r2SCAN+U run on Cs2CuO2 in Immm finished: frequency of the highest optical mode at q = 0 neglecting LO–TO splitting = 753 cm^-1, relative contribution of the strongest band to the total infrared intensity = 43 %, integrated molar absorption coefficient of the strongest IR line = 417 km/mol per formula unit, volume-normalised total infrared band strength = 7.48 km/mol per Å³, ν (strongest IR line) = 753 cm^-1
r2SCAN meta-GGA run on SrTe in P63/mmc finished: frequency of the highest optical mode at q = 0 neglecting LO–TO splitting = 165 cm^-1, relative contribution of the strongest band to the total infrared intensity = 63 %, integrated molar absorption coefficient of the strongest IR line = 201 km/mol per formula unit, volume-normalised total infrared band strength = 4.15 km/mol per Å³, ν (strongest IR line) = 110 cm^-1
r2SCAN+U run on NaCuO2 in C2/m finished: frequency of the highest optical mode at q = 0 neglecting LO–TO splitting = 677 cm^-1, relative contribution of the strongest band to the total infrared intensity = 72 %, integrated molar absorption coefficient of the strongest IR line = 1172 km/mol per formula unit, volume-normalised total infrared band strength = 35.87 km/mol per Å³, ν (strongest IR line) = 601 cm^-1
r2SCAN meta-GGA run on Tb5YN4 in Cm finished: frequency of the highest optical mode at q = 0 neglecting LO–TO splitting = 433 cm^-1, lowest optical phonon frequency = 98 cm^-1, frequency of Y vibrating in phase with its periodic images = 175 cm^-1
r2SCAN+rVV10 run on CsZnScS3 in Cmcm finished: frequency of the highest optical mode at q = 0 neglecting LO–TO splitting = 349 cm^-1, relative contribution of the strongest band to the total infrared intensity = 40 %, integrated molar absorption coefficient of the strongest IR line = 1027 km/mol per formula unit, volume-normalised total infrared band strength = 17.31 km/mol per Å³
r2SCAN meta-GGA run on LiBa2UO4N in Cmme finished: frequency of the highest optical mode at q = 0 neglecting LO–TO splitting = 819 cm^-1, relative contribution of the strongest band to the total infrared intensity = 42 %, integrated molar absorption coefficient of the strongest IR line = 4470 km/mol per formula unit, volume-normalised total infrared band strength = 71.42 km/mol per Å³, ν (strongest IR line) = 590 cm^-1
r2SCAN meta-GGA run on ZrO2 in Pbca finished: frequency of the highest optical mode at q = 0 neglecting LO–TO splitting = 791 cm^-1, Raman scattering efficiency of the strongest peak in the 120–400 cm⁻¹ range = 58.4 10⁻⁹ per cm and steradian, Raman area ratio A_peak/A_total (strongest peak within 120–400 cm⁻¹ over full spectrum) = 6 %, Raman efficiency summed over all non-longitudinal modes between 120 and 400 cm⁻¹ = 378.5 10⁻⁹ per cm and steradian [expt.: ZrO2 (monoclinic, P21/c): highest zone-centre phonon 757 cm⁻¹ (highest Raman-active mode, Raman spectroscopy)]
r2SCAN meta-GGA run on BaO2 in Pnnm finished: frequency of the highest optical mode at q = 0 neglecting LO–TO splitting = 939 cm^-1 [expt.: BaO2 (I4/mmm): highest zone-centre phonon 843 cm⁻¹ (powder, Raman)]
r2SCAN meta-GGA run on SiO2 in C2/m finished: frequency of the highest optical mode at q = 0 neglecting LO–TO splitting = 1231 cm^-1, fraction of the full-spectrum IR intensity in the strongest line between 770 and 1250 cm⁻¹ = 22 %, integrated intensity of the strongest infrared band in the 770–1250 cm⁻¹ region = 505 km/mol per formula unit, integrated infrared intensity per unit volume over the 770–1250 cm⁻¹ region = 30.13 km/mol per Å³, frequency of the strongest IR mode between 770 and 1250 cm⁻¹ = 1074 cm^-1 [expt.: SiO2 (rutile (stishovite), P42/mnm): highest zone-centre phonon 967 cm⁻¹ (Raman scattering)]
r2SCAN meta-GGA run on MgTiO2F2 in Cmmm finished: frequency of the highest optical mode at q = 0 neglecting LO–TO splitting = 744 cm^-1
r2SCAN meta-GGA run on Sm2Hf2O7 in Fd-3m finished: frequency of the highest optical mode at q = 0 neglecting LO–TO splitting = 784 cm^-1, position of the strongest Raman peak between 120 and 400 cm⁻¹ = 316 cm^-1, Raman scattering efficiency of the strongest peak in the 120–400 cm⁻¹ range = 180.9 10⁻⁹ per cm and steradian, Raman area ratio A_peak/A_total (strongest peak within 120–400 cm⁻¹ over full spectrum) = 61 %, Raman efficiency summed over all non-longitudinal modes between 120 and 400 cm⁻¹ = 214.2 10⁻⁹ per cm and steradian
r2SCAN meta-GGA run on DyPaNi2B8 in I4/mmm finished: frequency of the highest optical mode at q = 0 neglecting LO–TO splitting = 1154 cm^-1, lowest optical phonon frequency = 113 cm^-1, r.m.s. frequency √⟨ω²⟩ of the vibrational modes = 551 cm^-1
r2SCAN meta-GGA run on ScTi4N6 in Cmcm finished: frequency of the highest optical mode at q = 0 neglecting LO–TO splitting = 750 cm^-1, lowest optical phonon frequency = 90 cm^-1, frequency of Sc vibrating in phase with its periodic images = 247 cm^-1
PBEsol+U run on SrCo(SO4)2 in R-3 finished: frequency of the highest optical mode at q = 0 neglecting LO–TO splitting = 1142 cm^-1, ν (strongest IR line) = 1070 cm^-1, relative contribution of the strongest band to the total infrared intensity = 52 %, integrated molar absorption coefficient of the strongest IR line = 3739 km/mol per formula unit, volume-normalised total infrared band strength = 51.29 km/mol per Å³
r2SCAN meta-GGA run on LaMg11Zn in C2/m finished: frequency of the highest optical mode at q = 0 neglecting LO–TO splitting = 347 cm^-1, lowest optical phonon frequency = 60 cm^-1, frequency of La vibrating in phase with its periodic images = 90 cm^-1
r2SCAN meta-GGA run on CaV4O11 in C2/m finished: frequency of the highest optical mode at q = 0 neglecting LO–TO splitting = 1084 cm^-1, position of the strongest Raman peak between 120 and 400 cm⁻¹ = 168 cm^-1, Raman scattering efficiency of the strongest peak in the 120–400 cm⁻¹ range = 704.0 10⁻⁹ per cm and steradian, Raman area ratio A_peak/A_total (strongest peak within 120–400 cm⁻¹ over full spectrum) = 24 %, Raman efficiency summed over all non-longitudinal modes between 120 and 400 cm⁻¹ = 1432.7 10⁻⁹ per cm and steradian
r2SCAN meta-GGA run on Ce2GeN4 in Fd-3m finished: frequency of the highest optical mode at q = 0 neglecting LO–TO splitting = 603 cm^-1, bulk modulus from hydrostatic compression = 154 GPa
r2SCAN+rVV10 run on SeO2 in P212121 finished: frequency of the highest optical mode at q = 0 neglecting LO–TO splitting = 969 cm^-1, position of the strongest Raman peak between 700 and 1400 cm⁻¹ = 891 cm^-1, Raman scattering efficiency of the strongest peak in the 700–1400 cm⁻¹ range = 1186.7 10⁻⁹ per cm and steradian, Raman area ratio A_peak/A_total (strongest peak within 700–1400 cm⁻¹ over full spectrum) = 33 %, Raman efficiency summed over all non-longitudinal modes between 700 and 1400 cm⁻¹ = 1220.1 10⁻⁹ per cm and steradian
r2SCAN meta-GGA run on NaPd3Tl5 in P6/mmm finished: frequency of the highest optical mode at q = 0 neglecting LO–TO splitting = 197 cm^-1, lowest optical phonon frequency = 28 cm^-1, frequency of Na vibrating in phase with its periodic images = 80 cm^-1
PBEsol+U run on Ba2CoB6O12 in R-3 finished: frequency of the highest optical mode at q = 0 neglecting LO–TO splitting = 1509 cm^-1, relative contribution of the strongest band to the total infrared intensity = 41 %, integrated molar absorption coefficient of the strongest IR line = 7040 km/mol per formula unit, volume-normalised total infrared band strength = 72.76 km/mol per Å³
r2SCAN meta-GGA run on BaPd3Sb4 in Cmcm finished: frequency of the highest optical mode at q = 0 neglecting LO–TO splitting = 189 cm^-1, lowest optical phonon frequency = 22 cm^-1, frequency of Ba vibrating in phase with its periodic images = 56 cm^-1
r2SCAN+U run on Ni2SiO4 spinel finished: frequency of the highest optical mode at q = 0 neglecting LO–TO splitting = 838 cm^-1, relative contribution of the strongest band to the total infrared intensity = 64 %, integrated molar absorption coefficient of the strongest IR line = 3171 km/mol per formula unit, volume-normalised total infrared band strength = 75.25 km/mol per Å³, ν (strongest IR line) = 802 cm^-1 [expt.: highest zone-centre phonon 848 cm⁻¹ (Raman)]
PBEsol+U run on BaCo2(PO4)2 in R-3 finished: frequency of the highest optical mode at q = 0 neglecting LO–TO splitting = 1136 cm^-1, ν (strongest IR line) = 899 cm^-1, relative contribution of the strongest band to the total infrared intensity = 47 %, integrated molar absorption coefficient of the strongest IR line = 4060 km/mol per formula unit, volume-normalised total infrared band strength = 55.06 km/mol per Å³
r2SCAN+rVV10 run on Ba2Nd7P6 in R-3m finished: frequency of the highest optical mode at q = 0 neglecting LO–TO splitting = 298 cm^-1, lowest optical phonon frequency = 20 cm^-1, frequency of Ba vibrating in phase with its periodic images = 37 cm^-1
r2SCAN+U run on LiCuO in I4/mmm finished: frequency of the highest optical mode at q = 0 neglecting LO–TO splitting = 620 cm^-1, relative contribution of the strongest band to the total infrared intensity = 48 %, integrated molar absorption coefficient of the strongest IR line = 520 km/mol per formula unit, volume-normalised total infrared band strength = 32.12 km/mol per Å³, ν (strongest IR line) = 582 cm^-1
r2SCAN meta-GGA run on W2Si3O12 in P1 finished: frequency of the highest optical mode at q = 0 neglecting LO–TO splitting = 1263 cm^-1, fraction of the full-spectrum IR intensity in the strongest line between 770 and 1250 cm⁻¹ = 7 %, integrated intensity of the strongest infrared band in the 770–1250 cm⁻¹ region = 1857 km/mol per formula unit, integrated infrared intensity per unit volume over the 770–1250 cm⁻¹ region = 43.07 km/mol per Å³
r2SCAN+U run on double perovskite Ba2NiMoO6 finished: frequency of the highest optical mode at q = 0 neglecting LO–TO splitting = 778 cm^-1, relative contribution of the strongest band to the total infrared intensity = 39 %, integrated molar absorption coefficient of the strongest IR line = 4411 km/mol per formula unit, volume-normalised total infrared band strength = 86.81 km/mol per Å³
r2SCAN+rVV10 run on Hg2ZnCl4 in Pnma, window: 120 400 finished: frequency of the highest optical mode at q = 0 neglecting LO–TO splitting = 327 cm^-1
r2SCAN meta-GGA run on BeTaN2 in P63mc finished: frequency of the highest optical mode at q = 0 neglecting LO–TO splitting = 919 cm^-1, lowest optical phonon frequency = 63 cm^-1, r.m.s. frequency √⟨ω²⟩ of the vibrational modes = 434 cm^-1
r2SCAN+U run on delafossite CuAlO2 in R-3m finished: frequency of the highest optical mode at q = 0 neglecting LO–TO splitting = 768 cm^-1, relative contribution of the strongest band to the total infrared intensity = 63 %, integrated molar absorption coefficient of the strongest IR line = 1610 km/mol per formula unit, volume-normalised total infrared band strength = 64.29 km/mol per Å³, ν (strongest IR line) = 505 cm^-1 [expt.: highest zone-centre phonon 767 cm⁻¹ (delafossite, powder, Raman spectroscopy)]
r2SCAN meta-GGA run on CaNiPb3 in Pm-3m finished: frequency of the highest optical mode at q = 0 neglecting LO–TO splitting = 188 cm^-1, lowest optical phonon frequency = -63 cm^-1
r2SCAN meta-GGA run on TiNb4N10 in P4/mmm finished: frequency of the highest optical mode at q = 0 neglecting LO–TO splitting = 2146 cm^-1, lowest optical phonon frequency = 106 cm^-1, r.m.s. frequency √⟨ω²⟩ of the vibrational modes = 563 cm^-1